{"formula": "Sb", "sg": "Pm-3m, cubic", "lab value": "volume 31.55 Å³/atom (diffraction)", "xc": "MS2", "volume per atom [Å³ per atom]": 28.5}
{"formula": "cuprite Cu2O", "case": "under uniaxial strain of +1.5% in the [111] direction", "lab value": "unstrained Cu2O (Pn-3m): volume 12.97 Å³/atom (diffraction)", "xc": "PBEsol", "volume per atom [Å³ per atom]": 12.8}
{"formula": "cubic LaAlO3", "sg": "Pm-3m, cubic", "case": "P = 9 GPa", "lab value": "LaAlO3 (Pm-3m) at ambient pressure: volume 11.11 Å³/atom (diffraction)", "xc": "PBE+D4+SOC", "volume per atom [Å³ per atom]": 10.4}
{"formula": "BaCaHf2O6", "sg": "I-42m, tetragonal", "xc": "MACE-MPA-0 (machine-learned potential)", "volume per atom [Å³ per atom]": 14.0}
{"formula": "HAuO2", "sg": "Pmn21", "case": "at 10 GPa", "xc": "PBE", "volume per atom [Å³ per atom]": 9.6}
{"formula": "CaMnSnO4", "sg": "Imma, orthorhombic", "xc": "LDA", "volume per atom [Å³ per atom]": 13.2}
{"formula": "ordered Zr0.5Ti0.5N", "sg": "R-3m, rhombohedral", "xc": "r²SCAN", "volume per atom [Å³ per atom]": 10.8}
{"formula": "NaScPd6O8", "sg": "Pm-3, cubic", "xc": "PBEsol", "volume per atom [Å³ per atom]": 11.5}